Computed values

| formula | space group | experiment | functional | result |
|---|---|---|---|---|
| copper zirconium telluride (Cu₄ZrTe₄) | P-43m | - | r2SCAN+rVV10 | density 6.43 g/cm³; energy above competing phases 75 meV/atom; cohesive energy 3.96 eV/atom |
| TiHf₃N₂Cl₄ | Pm | - | r2SCAN+rVV10 | volume 16.8 Å³/atom |
| Hg-Tl-Bi compound HgTl₃Bi | Imm2 | - | r2SCAN+rVV10 | density 11.67 g/cm³; energy above competing phases 17 meV/atom; cohesive energy 2.09 eV/atom; states at Fermi level 0.35 per eV per atom |
| bismuth magnesium telluride (Bi₂Mg₂Te₅) | P-3m1 | - | r2SCAN+rVV10 | density 6.55 g/cm³; energy above competing phases 18 meV/atom; cohesive energy 2.95 eV/atom |
| LaP₃O₉ | P2₁/c | LaP3O9 (C2221): volume 13.90 Å³/atom (diffraction) | DFT-r2SCAN | volume 14.0 Å³/atom |
| Gd2S3-type Sc₂O₃ | - | Sc2O3 (Ia-3): cohesive energy 7.03 eV per atom (with the zero-point motion left in, extrapolated to 0 K, from enthalpies of formation and atomisation); Sc2O3 (cubic, Ia-3): density 3.864 g/cm³ (298 K) | DFT-r2SCAN | density 4.44 g/cm³; energy above competing phases 151 meV/atom; cohesive energy 7.02 eV/atom |
| zirconium nickel arsenide (ZrNiAs) | Pnma | - | DFT-r2SCAN | magnetic moment 0.00 μB/atom |
| La-Co-Be compound LaCoBe₂ | Cmmm | - | r2SCAN+rVV10 | magnetic moment 0.00 μB/atom |
| LiSiBO₄ | I-4 | - | DFT-HSE06 | electronic permittivity 2.56; lowest optical vibration at Γ 272 cm⁻¹; highest vibration at Γ, with the longitudinal shift 1198 cm⁻¹ |
| Li-Pd-Cu compound LiPd₂Cu | P4/mmm | - | DFT-PBEsol | phonon-limited resistivity at 300 K along the best direction 5.77 μΩ cm; ratio of the highest to the lowest resistivity by direction 1.03; phonon-limited resistivity at 77 K by Ziman's formula 1.09 μΩ cm; rise of the phonon-limited resistivity with temperature at 300 K 0.36 % per K; Drude lifetime of the electrons at 300 K 29.8 fs; plasma energy in PBEsol 5.32 eV |
| La-Th-In compound La₅ThIn₂ | P4/mmm | - | r2SCAN+rVV10 | magnetic moment 0.00 μB/atom |
| PbNb2CF2 | P-3m1 | - | r2SCAN+rVV10 | density 7.94 g/cm³; energy above competing phases 155 meV/atom; cohesive energy 5.89 eV/atom; states at Fermi level 0.33 per eV per atom |